At the r2SCAN level, hexagonal Hf9Mo4Ge (P63/mmc, hexagonal) shows a volume per atom of 20.1 Å³ per atom. According to r2SCAN, tetragonal Zr2Si (I4/mcm, tetragonal) has a volume per atom of 19.4 Å³ per atom. Experimentally, it has a volume of 19.39 Å³/atom (diffraction). At the a Pourbaix diagram (r²SCAN, with tabulated energies of ions and oxides) level, orthorhombic ZnGa (Cmcm, orthorhombic) (pH: 7) shows an energy above the Pourbaix hull at pH = 7 and E = 1.23 V of 4.44 eV atom⁻¹, an atomic fraction lost to dissolution or gas evolution at pH 7 and 1.23 V (excluding O and H) of 25 % and a volume of O-bearing solid corrosion products normalized to the volume of material consumed (pH 7, 1.23 V) of 1.1. At the band alignment (HSE06, as a correction to r²SCAN+rVV10) level, the (110) face of chalcopyrite LiGaTe2 (remark: about 0.4 eV more on a face of like energy) shows an energy difference EC − E(H⁺/H₂) at pH 7 (HSE06, vacuum scale) of 0.63 eV. At the r2SCAN level, the (001) face of orthorhombic Fe3GaAl2 (Pmmm, orthorhombic) (remark: on (001), next to Fe) shows a r2SCAN activation energy for N2 dissociation from the gas phase of 0.65 eV, an activation barrier Ea for N2(ads) dissociation calculated with the r2SCAN functional of 1.02 eV, an energy of the N2 dissociation transition state with the r2SCAN functional of 0.651 eV and a final-state energy for N2 dissociation onto adjacent sites (r2SCAN) of -0.52 eV. At the r2SCAN level, cubic TiFe7 (Im-3m, cubic) shows a largest site-resolved magnetic moment of 2.71 μB, a magnetisation μ0M of 1.87 T and a modulus of the electron spin polarization P(EF) of 58 %. According to HSE06, CdZnSn2As4 (I-4) has a calculated direct band gap of 0.45 eV and a calculated Eg (with SOC) of 0.32 eV. According to r2SCAN, tetragonal Pd5SbSe (P4/mmm, tetragonal) has a bulk modulus of 137 GPa. According to r2SCAN, cubic Gd3Pd6Al2 (Im-3m, cubic) has a bulk modulus of 104 GPa. At the an optimally tuned hybrid (PBE-based, with a spin-orbit correction) level, tetragonal Ag2InBSe4 (I-4, tetragonal) shows a calculated lowest direct band gap minus fundamental band gap from the optimally tuned hybrid of 0.04 eV. At the HSE06 level, hexagonal Sr3AsP2 (P-62m, hexagonal) shows a volume per atom of 29.3 Å³ per atom. According to r2SCAN, Cu8Zn2Si (C2/m) has a mass density of 8.50 g/cm3, an energy above the lowest-energy combination of other phases of 14 meV per atom, an atomisation energy per atom of 3.59 eV atom⁻¹ and a density of states at the Fermi energy of 0.26 per eV per atom. At the r2SCAN level, B(i) in cubic Ni8Pd3As4 (Fm-3m, cubic) shows a B–host binding energy for a single guest atom of -1.19 eV, a ΔV on adding one B atom of 9.2 Å³ and a change in the cell's net magnetic moment due to a single boron interstitial of 0.00 μB. At the r2SCAN level, rhombohedral YScS2 (R-3m, rhombohedral) shows a shear modulus of 53 GPa and a Young's modulus E of 135 GPa. According to r2SCAN, the (110) face of monoclinic Cu2HgGeTeSe3 (Cm, monoclinic) has a γ_surf of 0.36 J m⁻². According to r2SCAN, the (211) face of Heusler Ir2MnGa has a work function Φ of 4.58 eV.